Computed values

HSE run on copper bismuth oxide(100) slab (#139), 5.9 Å film (remark: doubtful) finished: electron work function = 4.71 eV; vs experimental value: Bi2CuO4 (P4/ncc): work function = 5.79 eV (film, UPS secondary-electron cutoff)
GGA-PBEsol run on Co2 Cu3 Ni1 Ru1 (#42) finished: electronic DOS in a window of about ±0.4 eV centered on the Fermi energy = 0.962 states/eV per atom, spin polarization near E_F = -28.21 %, largest local magnetic moment (spin contribution) = 1.624 Bohr magnetons
vdW-DF-cx run on Cr1 Ir1 O8 Sc2 (#65), neutral Sc monovacancy (V_Sc), 24-atom cell finished: electronic DOS in a window of about ±0.4 eV centered on the Fermi energy = 0.397 states/eV per atom, spin polarization near E_F = -2.76 %, net μ_spin per cell = 1.01 Bohr magnetons, largest local magnetic moment (spin contribution) = 1.087 Bohr magnetons
BEEF-vdW run on Ba2PtSi (R3m), (11-20) surface, 6.5 Å film finished: electron work function = 2.78 eV
r²SCAN run on Au4 Ca3 Sn1 (#166), Pt incorporated on the Au sublattice (Pt_Au) (14-fold site), 1 in 16 finished: ΔE_sub = -0.13 eV
vdW-DF run on Ir1 Mo1, (110)-oriented film, about 10 Å thick ({100} on the underlying cubic axes), with Rh for the outermost Ir finished: electron work function = 4.13 eV
AM05 run on potassium trifluoroargentate(II) (#62), (100) surface, 9.2 Å film finished: electron work function = 6.20 eV
HSE run on rhombohedral germanium telluride, Fe incorporated on the Ge sublattice (Fe_Ge), 12.5% Fe (remark: doubtful) finished: calculated largest eigenvalue gap in the neighborhood of the Fermi level = 0.387 eV; vs experimental value: undoped GeTe (R3m): optical gap = 0.8 eV (crystalline, approximate absorption edge, probably Burstein-shifted above the true gap)
GGA-PBEsol run on Mo2 Ti1 V5 (#139) finished: electronic DOS in a window of about ±0.4 eV centered on the Fermi energy = 1.412 states/eV per atom
DFT-LDA run on Al1 Ga3 N2 P2 (#38) finished: calculated electronic gap between occupied and empty levels = 0.000 eV
mBEEF run on In2 O5 Sr2(100) slab (#12), 9.6 Å film (remark: doubtful: it includes the strain energy of another functional's geometry) finished: surface energy per unit area = 0.54 J/m^2
GGA-PBEsol run on Co1 Ru5 Sc6(001) slab (#71), 20.0 Å film finished: calculated band gap = 0.00 eV
PET-OMat-S (machine-learned potential) run on In2Al2AsSb3 (Cm), Te substituting for As (next to 3 Al and 1 In), 1 in 6 finished: ΔE_sub = 0.01 eV
HSE run on Al8 Co1 La2 (#65), Ga incorporated on the Al sublattice (Ga_Al) (site 3 of 3), 1 in 24 finished: electronic DOS in a window of about ±0.4 eV centered on the Fermi energy = 0.275 states/eV per atom
PET-MAD-S 1.6 (machine-learned potential) run on Ga1 Ru4 Zr3 (#12) finished: volume per atom = 16.4 Å³ per atom
HSE06+D3 run on InSiTe3 (C2/m) finished: calculated band gap = 1.17 eV
r²SCAN run on As2 Pd1 Zr1(100) slab (#129), 13.5 Å film finished: electron work function = 4.55 eV
GGA-PBEsol run on CaPdBN (P4/nmm), (100) surface, 5.6 Å film finished: electron work function = 3.19 eV
HSE06+D3 run on CdI2-type VBr2 (P-3m1), sheet, 4 layers (remark: not the ground state) finished: total magnetic moment per atom = 1.00 μ_B/atom
HSE06+D3 run on In2 Se1 Te1 (#8), 2D slab, 4 layers finished: average distance from each atom to its closest neighbor = 2.722 Å, thickness between the outermost atoms = 19.30 Å, average interlayer spacing = 5.290 Å
DFT-LDA run on Br4 Cl2 Rb2 Te1 (#87), Al incorporated on the Te sublattice (Al_Te), 1 in 4 (remark: doubtful: it includes the strain energy of another functional's geometry) finished: ΔE_sub = -2.83 eV
HSE06+D3(BJ) run on Mo3 Re1 S10 W1 (#8) finished: calculated band gap = 0.00 eV
OFR2 run on Ge2 Ni1 Y2 (#12) (remark: doubtful: it includes the strain energy of another functional's geometry) finished: formation energy = -0.88 eV atom⁻¹
r2SCAN+SOC run on tungsten monoboride (#15), S incorporated on the B sublattice (S_B), 1 in 14 finished: electronic DOS in a window of about ±0.4 eV centered on the Fermi energy = 0.357 states/eV per atom
DFT-LDA run on Be1 C1 N2(100) slab (#119), 14.8 Å film finished: ionization potential = 6.18 eV
HSE run on As1 Li2 S4 Tl1(100) slab (#121), 6.6 Å film finished: calculated band gap = 3.00 eV
BEEF-vdW run on As1 Ca1 P1 Sr1 Zn1 (#36), neutral P monovacancy (V_P), 30-atom cell, from the pure elements (remark: doubtful: it includes the strain energy of another functional's geometry) finished: formation enthalpy = 3.25 eV
HSE06+D3(BJ) run on Hf5 Se7 Te3 (#156), neutral Te monovacancy (V_Te) (site 3 of 3), 45-atom cell, from the pure elements (remark: doubtful: it includes the strain energy of another functional's geometry) finished: formation enthalpy = 3.57 eV
HISS run on Ag2CoAlF7 weberite, O incorporated on the F sublattice (O_F) (next to 2 Co), 1 in 28 finished: calculated largest eigenvalue gap in the neighborhood of the Fermi level = 2.953 eV, calculated electronic gap between occupied and empty levels = 2.953 eV, net μ_spin per cell = 13 Bohr magnetons, largest local magnetic moment (spin contribution) = 2.820 Bohr magnetons
GGA-PBEsol run on Co1 Fe1 Ni1 Pt1 (#119), neutral Co monovacancy (V_Co), 32-atom cell finished: electronic DOS in a window of about ±0.4 eV centered on the Fermi energy = 0.998 states/eV per atom, spin polarization near E_F = -41.24 %, net μ_spin per cell = 42.55 Bohr magnetons, largest local magnetic moment (spin contribution) = 2.931 Bohr magnetons
HSE run on SrAsH (P21/m), neutral As vacancy, 48-atom cell, from the pure elements (remark: doubtful: it includes the strain energy of another functional's geometry) finished: formation enthalpy = 2.31 eV
PBEsol+DMFT run on Li2 Mn1 Se4 Zr1 (#10), neutral Zr on the Li site (Zr_Li) (site 1 of 2), 32-atom cell (remark: not the ground state) finished: largest long-lived d-shell local moment in the paramagnetic state = 4.453 Bohr magnetons, largest instantaneous d-electron local moment = 4.498 Bohr magnetons